First-principles data

Q: What does r²SCAN give for calcite-type InBO3 (R-3c) (-4.5% biaxial strain in the (10-10) plane, other dimensions held)?
A: The computed band gap is 4.37 eV.
Experiment gives unstrained InBO3 (R-3c) a band gap of 5.4 eV (powder).

Task: estimate the PBE result for BLaN2 (P-1) ((010) in-plane biaxial strain of +1.5%).
Answer: computed band gap 2.12 eV